Simulation summary

With DFT-LDA, we obtain for Nb1 Se7 Sn3 Te1 in P3m1 (remark: doubtful: it includes the strain energy of another functional's geometry) an enthalpy of formation of -0.24 eV per atom.
Calculations on Ca1 O8 P2 Ti1 in C2/m (biaxial ε∥ = +1.2%, (100) plane) with r2SCAN meta-GGA yield a calculated Eg of 2.77 eV.
Calculations on Ca1 Pd8 Sn4 Sr1 in I422 with LDA (VWN) yield a density of states within about 0.4 eV of the Fermi energy of 0.422 states/eV per atom.
With GGA-PBEsol, we obtain for Co1 Ir1 Mo4 Ta1 W1 in Pmm2 a V/N of 15.0 Å3/atom.
With r2SCAN meta-GGA, we obtain for Ti5Pt in Cmmm (+2% uniaxial strain along [010]) a largest Ti–ligand distance in the first coordination shell of 3.415 angstrom and a mean transverse normal strain of -0.577 %.
With DFT-LDA, we obtain for Ag1 Bi2 Sn1 Te4 in P2/m a density of states within about 0.2 eV of the Fermi energy of 0.602 states/eV per atom.
With rev-vdW-DF2, we obtain for Ga2 In1 Te3 in C2/m a CBM effective mass of 0.13 m0.
Calculations on Ag1 Ga5 In1 in P4/mmm (ε_biax = +2.4% in the (110) plane, all other strains zero) with HSEsol+SOC (remark: doubtful) yield a total energy per atom referenced to zero strain of 6.956 meV atom⁻¹.
With r²SCAN+SOC, we obtain for Ag2 Br2 Cd1 I2 in P1 a hole effective mass mh* harmonically averaged over directions of 0.665 m0.
Calculations on Al1 As1 In1 P1 in Pmm2 (-1.5% axial strain in the [001] direction) with GGA-PBEsol yield a total energy per atom referenced to zero strain of 1.007 meV atom⁻¹ and a uniaxial normal stress (compression negative) of -0.873 GPa.
With GGA-PBEsol, we obtain for S3 W2 in P2₁/m (biaxial ε∥ = +1%, (001) plane) a V/N of 16.2 Å3/atom.
With r2SCAN meta-GGA, we obtain for Mn3 Si1 in Pm3̄n (with the lattice vectors of Mo₃Si) a mean nearest-neighbour distance of 2.515 angstrom and an average Mn-site bond length (14 nearest neighbors) of 2.839 angstrom.
Calculations on Dy1 Mn1 Sb2 in P4/nmm with PET-OMat-S (machine-learned potential) yield a min. optical phonon freq. at Γ (imag. as negative) of 56.17 1/cm.
Calculations on Cu1 F6 La1 in R3̄ with optB88-vdW+U+SOC yield a magnetic moment of 0.25 μB per atom.
When BeTe (F-43m) is measured, the band gap is 2.8 eV (indirect). Calculations on BeTe in P42/mnm with rSCAN yield a calculated Eg of 2.29 eV.
Calculations on Al1 Cu1 Ni1 in Imma with GGA-PBEsol yield a density of states within about 0.2 eV of the Fermi energy of 0.500 states/eV per atom.
Calculations on Hg2 S7 Se1 Zn6 in P3m1 with TPSS yield a calculated direct gap Eg,dir of 0.934 eV.
Calculations on O1-NiO₂ in P3̄m1 (-3% axial strain in the [0001] direction) with DD-r²SCANH yield a calculated Eg of 2.27 eV.
Calculations on Al1 Ni5 Se2 in I4/mmm with r²SCAN+D3(BJ) yield a R(589 nm) of 58.56 %, a refractive index n (λ = 589 nm) of 2.759, an optical constant k at λ = 589 nm of 3.536, a refractive index n (λ = 193 nm) of 1.667 and an optical constant k at λ = 193 nm of 1.569.
Experimentally, unstrained Mo2B (I4/mcm) has a volume of 12.15 Å³/atom (diffraction). Calculations on tetragonal Mo₂B (biaxial ε∥ = -1.5%, (100) plane) with MACE-MPA-0 (machine-learned potential) yield a V/N of 11.8 Å3/atom.
With WC, we obtain for Fe4 Mn1 V1 in F4̄3m (remark: doubtful) a magnetic moment of 1.71 μB per atom.
With rev-vdW-DF2, we obtain for Ba2 Bi1 O8 Sb3 in Cm a calculated Eg of 2.83 eV.
Calculations on Ca2 Co1 N1 Pt1 in P4/mmm with GGA-PBEsol yield an enthalpy of formation of -0.69 eV per atom.
Calculations on RbLi6VO6 in R-3m with r2SCAN meta-GGA yield a magnetic moment of 0.00 μB per atom.
With r²SCANh, we obtain for Al3 Ga1 In6 P10 in Pm (ε_biax = -4.5% in the (100) plane, all other strains zero) a calculated direct gap Eg,dir of 1.918 eV.
Calculations on Nb1 Ta3 in Cmcm with GGA-PBEsol yield an enthalpy of formation of 0.00 eV per atom.
Calculations on Ir1 Pd1 Si2 in P4mm with DFT-LDA (remark: without LO-TO splitting) yield a highest Γ-point phonon frequency of 380 1/cm.
Calculations on Al1 Co3 Ge2 W1 Zr2 in Pm with HSE06 hybrid DFT yield a magnetic moment of 0.43 μB per atom.
With GGA-PBEsol, we obtain for Si1 Sn3 Sr4 in Pmm2 a calculated Eg of 0.00 eV.
With GGA-PBEsol, we obtain for Hf4 Rh1 Zr1 in P4/mmm (+1% axial strain in the [001] direction) a R(589 nm) of 54.19 %, a refractive index n (λ = 589 nm) of 3.249, an optical constant k at λ = 589 nm of 3.211, a refractive index n (λ = 193 nm) of 1.304 and an optical constant k at λ = 193 nm of 2.326.
With r2SCAN meta-GGA, we obtain for In1 Pd4 Sb1 Sn2 in Pmm2 an enthalpy of formation of -0.41 eV per atom.
With mTASK, we obtain for wolframite-type NiMoO₄ in P2/c a magnetic moment of 0.33 μB per atom.